DFT results

When In<sub>4</sub>N<sub>3</sub>Sb in Pmm2 is calculated with PBEsol+D3(BJ) (remark: doubtful), the density of states within about 0.4 eV of the Fermi level is 0.166 states/eV per atom.
When AuCu3Sn4 in P2/m is calculated with vdW-DF, the density of states within about 0.4 eV of the Fermi level is 0.363 states/eV per atom.
We ran PBE0 on a neutral carbon-site vacancy (site 2 of 5) in Ti<sub>2</sub>Si<sub>3</sub>C<sub>5</sub> in P3m1 (30-atom cell) and found that its computed widest gap near the Fermi level is 1.482 eV and its computed gap between filled and empty levels is 0.000 eV.
We ran PBE+D3(BJ) on neutral fluorine at an interstitial site in NbMoS<sub>2</sub>Se<sub>2</sub> in P3m1 (under -0.8% of biaxial strain in the (0001) plane, 24-atom cell) and found that its density of states within about 0.4 eV of the Fermi level is 0.211 states/eV per atom.
We ran PBEsol on a thin film exposing the (100) face of ordered Ba<sub>0.8</sub>Sr<sub>0.2</sub> (about 11 Å thick ({210} on the underlying cubic axes), with Cs for the outermost Ba) and found that its density of states within about 0.2 eV of the Fermi level is 1.430 states/eV per atom.
We ran SevenNet-l3i5 (machine-learned potential) on Mg<sub>5</sub>Al<sub>3</sub> in Amm2 and found that its volume is 20.1 Å³/atom.
When a neutral gallium-on-indium antisite (next to 3 As and 1 P) in ordered In<sub>0.75</sub>Ga<sub>0.25</sub>P<sub>0.25</sub>As<sub>0.75</sub> in Pmm2 (32-atom cell, from the pure elements) is calculated with PET-OMat-S (machine-learned potential), the formation energy is -0.17 eV.
We ran MACE-MPA-0 (machine-learned potential) on the MgNi<sub>2</sub>P(100) surface in Pnma (9.6 Å film) and found that its surface energy is 1.51 J/m2.
When BeCdHg2Zn4Se4Te4 in Fmm2 is calculated with PBEsol, the density is 6.319 g/cm³, the mean distance to the nearest neighbour is 2.480 Å, the lattice constant a is 8.443 Å, the lattice constant b is 16.95 Å, the lattice constant c is 11.83 Å and the mean distance from Cd to its 4 nearest neighbours is 2.696 Å.
We ran HSE03 on the NbVO<sub>5</sub>(010) surface in Cm (3.7 Å film) and found that its computed smallest direct gap is 3.531 eV.
When TiRu2GeO8 in Immm is calculated with LDA, the density of states within about 0.4 eV of the Fermi level is 0.546 states/eV per atom, the spin polarisation near the Fermi level is -1.30 % and the largest spin moment on one atom is 0.412 μB.
We ran HSE06@PBE on the Cd<sub>3</sub>SeTe<sub>2</sub>(11-20) surface in P3m1 (6.9 Å film) and found that its ionization potential is 5.88 eV.
We ran PBE on ordered Ta<sub>0.75</sub>Nb<sub>0.25</sub>C in Pm-3m and found that its formation energy is -0.64 eV/atom.
We ran PBE on CoNi3GeSi3 in Pm (remark: doubtful: it includes the strain energy of another functional's geometry) and found that its formation energy is -0.44 eV/atom.
When a neutral tellurium-on-sulfur antisite in ordered ZnS<sub>0.25</sub>Se<sub>0.25</sub>Te<sub>0.5</sub> in Cm (32-atom cell) is calculated with PBE, the computed widest gap near the Fermi level is 1.060 eV and the computed gap between filled and empty levels is 1.060 eV.
When the In<sub>2</sub>AlPSb<sub>2</sub>(11-20) surface in P3m1 (4.4 Å film) is calculated with PBEsol, the ionization potential is 5.20 eV.
When the phenacite-type germanium nitride(0001) surface (6.2 Å film) is calculated with LDA (remark: doubtful: it includes the strain energy of another functional's geometry), the surface energy is 2.25 J/m2.
When CeZr3O8 in Pm-3m is calculated with PBE (remark: doubtful), the electron effective mass is 5.62 m_e.
We ran revPBE+D3(BJ) on a neutral carbon interstitial in Na<sub>2</sub>Sr<sub>2</sub>CS in P-6 (36-atom cell) and found that its computed gap between filled and empty levels is 0.000 eV.
When CdCl2-type cobalt chloride is calculated with r²SCAN+rVV10, the magnetic moment is 1.00 μB/atom.
When Na<sub>2</sub>In<sub>3</sub>Pb<sub>3</sub> in Pmmm is calculated with PBE, the lattice constant a is 4.880 Å, the lattice constant b is 4.901 Å, the lattice constant c is 9.506 Å, the density is 7.392 g/cm³, the mean distance to the nearest neighbour is 3.397 Å and the mean distance from Pb to its 12 nearest neighbours is 3.430 Å.
When the ordered ZnSe<sub>0.5</sub>Te<sub>0.5</sub>(11-20) surface in P3m1 (8.4 Å film) is calculated with PBE+D3 (remark: doubtful: it includes the strain energy of another functional's geometry), the surface energy is 0.37 J/m2.
We ran PBEsol on InPb in C2/m and found that its volume is 28.1 Å³/atom.
When ZnAs (Pbca) is measured, the band gap is 0.9 eV (diffuse reflectance). We ran HSE06@PBE on ZnAs in Pbca and found that its computed band gap is 0.92 eV.